InSbTe$_{3}$ in R3m, 2D slab, 3 layers thick by PBE+D3(BJ) => cleavage energy 0.49 J/m^2
CoPd in C2/m, (100) surface, 13.1 Å film by DFT (PBE) => average DOS within approximately ±0.2 eV of the Fermi level 1.245 states/eV per atom, spin polarization near the Fermi level -78.84 %, largest atomic spin magnetic moment 2.014 μB
ordered PbSe$_{0.5}$S$_{0.5}$, 2D slab by r2SCAN meta-GGA => electron affinity 2.77 eV
Ti$_{2}$Rh$_{5}$Cu$_{2}$Al$_{5}$ in P4mm by DFT (PBEsol) => magnetization M 0.01 μB per atom
Si$_{2}$CGe in R3m, neutral germanium on the carbon site (site 1 of 2), 32-atom supercell by DFT-LDA => mean outward displacement of first-shell atoms from the defect site 0.289 Å, maximum atomic displacement in the host lattice 0.576 Å
KAuO$_{2}$ in P2$_{1}$/c by DFT (PBE) => bulk modulus B 62 GPa
Cd2InVAs4 in I-4, Tl substituting for Cd (site 2 of 2), 1 in 8 by DFT (PBEsol) (remark: doubtful: it includes the strain energy of another functional's geometry) => substitution energy 0.08 eV
ordered Hf$_{0.25}$Zr$_{0.75}$O$_{2}$ in P1 by SevenNet-0 (machine-learned potential) => G$_{VRH}$ 80.56 GPa, Young's modulus (Voigt–Reuss–Hill average) 207.6 GPa, max. Γ phonon freq. (computed cell) 694.2 cm-1, excess enthalpy over a mechanical mixture of P21/c HfO$_{2}$ and P21/c ZrO$_{2}$ -0.414 meV atom⁻¹, Poisson's ratio (Voigt–Reuss–Hill average) 0.288, polycrystalline longitudinal elastic wave velocity v$_{l}$ 6.379 km s⁻¹
wurtzite ZnS(10-10) in P6$_{3}$mc, slab thickness = 16.2 Å by DFT-LDA => electron affinity 3.86 eV [measured: ZnS (cubic, F-43m): electron affinity = 3.9 eV (298 K)]
CaCuP in P63/mmc by r2SCAN meta-GGA => average DOS within approximately ±0.4 eV of the Fermi level 0.164 states/eV per atom
CoB, film with its surfaces parallel to the (010) planes, thickness ≈ 11 Å, P substituted for the outermost B by rSCAN => calculated bandgap 0.00 eV
PbRe2O6 in R-3m, In substituting for Re, 1 in 6 by MACE-MPA-0 (machine-learned potential) => substitution energy 0.02 eV
HfTe$_{2}$ in P-3m1, 2D slab, 3 layers thick by DFT-LDA => workfunction 5.05 eV
Sc$_{3}$RuC$_{4}$(100) in Immm, slab thickness = 4.9 Å by DFT (PBEsol) => surface energy σ 2.40 J/m^2
CdHg2Te3 in P3m1, Sb substituting for Te (next to 1 Cd and 3 Hg), 1 in 12 by DFT (PBE) (remark: doubtful: it includes the strain energy of another functional's geometry) => substitution energy 1.25 eV
4H-Ge, substitutional aluminum dopant (site 2 of 2), substitution level 1/32 by DFT (PBE) => a-axis length 4.069 Å, c-axis lattice parameter 13.39 Å, average distance from the impurity site to the 4 nearest atoms 2.485 Å, lattice volume change on a per-atom basis 0.099 %
SnC in P63mc, neutral Sn vacancy (site 2 of 2), 32-atom cell by LAK (remark: doubtful) => total spin moment m$_{s}$ of the cell 2 μB
ordered W$_{0.5}$Mo$_{0.5}$S$_{2}$ in C2/m, 2D slab, 1 ML by PBE+D3(BJ) => ionization energy 5.77 eV
Na$_{2}$PdC$_{2}$ in P-3m1, neutral palladium on the sodium site, (0001) biaxial strain ε = -2% (indexed on the ordered crystal's axes), 30 atoms per cell by DFT (PBEsol) (remark: doubtful) => total spin moment m$_{s}$ of the cell 1 μB
bcc Fe in Im-3m by EAM (force field) => mean atomic volume 11.6 Å³ per atom [measured: volume = 11.77 Å³/atom (300 K, diffraction)]
ordered Ba$_{0.5}$Sr$_{0.5}$Hf$_{0.5}$Zr$_{0.5}$O$_{3}$ in Pmmm by r2SCAN meta-GGA (remark: doubtful: it includes the strain energy of another functional's geometry) => excess enthalpy over a mechanical mixture of P4/mmm BaSrHf$_{2}$O$_{6}$ and P4/mmm BaSrZr$_{2}$O$_{6}$ 0.205 meV atom⁻¹
KO$_{3}$Cl(100) in Pnma, slab thickness = 6.9 Å by DFT (PBE) => surface energy σ 0.07 J/m^2
YRu$_{2}$Si$_{2}$(100) in I4/mmm, slab thickness = 4.1 Å by DFT (PBEsol) => workfunction 4.43 eV
ordered Ge$_{2}$Sn$_{0.5}$Si$_{0.5}$N$_{4}$ in Pm by vdW-DF-cx (remark: doubtful: it includes the strain energy of another functional's geometry) => E$_{form}$ -0.24 eV/atom
AlGaB2N2As2 in Pmm2 by PBE+D3(BJ) => mean atomic volume 15.3 Å³ per atom
rock-salt PbTe(001) in Fm-3m, slab thickness = 13.1 Å by DFT (PBE) => ionization energy 4.64 eV [measured: PbTe (Fm-3m): ionisation energy = 5 eV (photoemission threshold)]
Ga2InN3 in R3, As substituting for N (site 1 of 4), 1 in 12 by DFT (PBEsol) => substitution energy 1.47 eV
TiN in P6$_{3}$/mmc, neutral nitrogen-site vacancy, 48-atom supercell by DFT (PBEsol) => mean outward displacement of first-shell atoms from the defect site 0.068 Å, maximum atomic displacement in the host lattice 0.111 Å
Hf$_{4}$S$_{5}$ClSe$_{2}$ in Cm, dopants close together by PBE+D3(BJ) (remark: doubtful: the moment doesn't fit the electron count, so bands are partly filled on this k-mesh) => total spin moment m$_{s}$ of the cell 0.661 μB, largest atomic spin magnetic moment 0.042 μB
3C-SiC(110) in F-43m, film thickness: 4.7 Å, termination: H by PBE0@PBE => electron affinity 1.83 eV
2H-MoS2 in P63/mmc, As substituting for S, under +2% of biaxial strain in the (0001) plane, 25% As by PBE0 (remark: doubtful) => total spin moment m$_{s}$ of the cell 0.120 μB, largest atomic spin magnetic moment 0.077 μB
c-BN(110), slab thickness = 12.8 Å by DFT-LDA => ionization energy 6.99 eV